Simulation summary

Crystal  Space group  System  experiment  Method  Remark  Highest phonon wavenumber at q = 0 (without LO–TO splitting) [cm⁻¹]
AgAuInSb  P3m1  -  -  PET-OMat-S (machine-learned potential)  without LO-TO splitting  160
KTlO2  R-3m  -  -  GGA-PBEsol  without LO-TO splitting  417
C15 Be2Ta  -  -  -  r2SCAN meta-GGA  without LO-TO splitting  658
RuGa  Pm-3m  on the lattice of RuSi  -  GGA-PBE  without LO-TO splitting  259
PtRuTiSi2  I-4m2  in the ZrRuPtSi2 lattice  -  PET-OMat-S (machine-learned potential)  without LO-TO splitting  521
TiRu2Ta3  P4/mmm  -  -  r2SCAN meta-GGA  without LO-TO splitting  284
CdCl2  R-3m  +2.4% axial strain in the [11-20] direction  -  PBE+D3(BJ)  without LO-TO splitting  222
NiAs-type CuSn  -  6 GPa  -  GGA-PBEsol  without LO-TO splitting  268
beta-Mg2Si  -  (001) in-plane biaxial strain of -2.25%  unstrained Mg2Si (Fm-3m): highest zone-centre phonon 266.9 cm⁻¹ (300 K, infrared-active TO mode)  r2SCAN meta-GGA  without LO-TO splitting  306
LiScGe  P6_3mc  -  -  GGA-PBEsol  without LO-TO splitting  505
CdZnS2  P-4m2  -  -  GGA-PBEsol  without LO-TO splitting  314
NbHfC2  I4_1/amd  -  -  GGA-PBEsol  without LO-TO splitting  622